Simulation summary

| Formula | Symmetry | Case | Theory | Remark | Result | experimental value |
|---|---|---|---|---|---|---|
| Fe5Co2MnNi2 | P4/mmm | at 6 GPa | DFT-PBE | - | a 2.864 Å; c 13.58 Å; density 8.491 g/cm³; average nearest-neighbor distance 2.430 Å; avg. NN distance at the Mn site (14 neighbors) 2.605 Å | - |
| TaNbN2 | Imm2 | - | PW91 | - | volume per atom 11 Å^3/atom | - |
| Ba2ZrPbO6 | P4/mmm | - | HSEsol | - | calculated bandgap 1.3 eV | - |
| CsCl-type MgSc | - | -2% uniaxial strain along [110] | PET-MAD-S 1.6 (machine-learned potential) | - | energy difference ΔE with respect to the unstrained lattice 2.243 meV per atom; longitudinal stress in uniaxial tension (+) or compression (−) -1.504 GPa | - |
| AuInTe2 | R3m | - | WC | - | density of electronic states g(E) within roughly 0.2 eV on either side of the Fermi level 0.243 states/eV per atom; Fermi velocity averaged over the Fermi surface 4.079 10⁵ m/s | - |
| chromium disilicide | Fm-3m | - | DFT-PBE | - | volume per atom 15 Å^3/atom | CrSi2 (P6422): volume 12.02 Å³/atom (diffraction) |
| beta-quartz germanium dioxide | - | - | DFT (LDA) | doubtful: it includes the strain energy of another functional's geometry | energy difference ΔE with respect to the C2/c phase 32.35 meV per atom | - |
| TaAlW5Mo | R3m | - | DFT (r2SCAN) | - | density of electronic states g(E) within roughly 0.2 eV on either side of the Fermi level 0.621 states/eV per atom | - |
| CdInS2Cl | P2/m | - | DFT (LDA) | - | volume per atom 23 Å^3/atom | - |
| Ba4GaTaO8 | C2/m | - | DFT (r2SCAN) | doubtful: it includes the strain energy of another functional's geometry | formation energy from the elements -3.0 eV atom⁻¹ | - |
| CsCl-type PdMg | - | - | DFT-PBE | - | bulk modulus K 90 GPa | - |
| SrZrPt4 | F-43m | - | DFT-PBEsol | - | a 7.583 Å; density 14.61 g/cm³; average nearest-neighbor distance 2.835 Å; minimum first-shell distance around Pt 2.681 Å; largest Pt–ligand distance in the first coordination shell 2.681 Å | - |
| Li2Pt7Pd7 | C2 | +0.5% biaxial strain in the (001) plane | PET-OMat-S (machine-learned potential) | - | volume per atom 15 Å^3/atom | - |
| TaNb3S4Se4 | P3m1 | +1.2% biaxial strain in the (0001) plane | PBE+D3(BJ) | - | energy difference ΔE with respect to the unstrained lattice 3.617 meV per atom; mean biaxial stress (tension positive) 2.487 GPa | - |
| anatase hafnium oxide | - | - | DFT-PBEsol | - | lowest optical phonon frequency at Γ (imaginary shown as negative) 115.3 cm-1 | - |
| MoFeGa2Ge2 | P-4m2 | -1.6% uniaxial strain along [100] | PET-OMat-S (machine-learned potential) | - | volume per atom 16 Å^3/atom | - |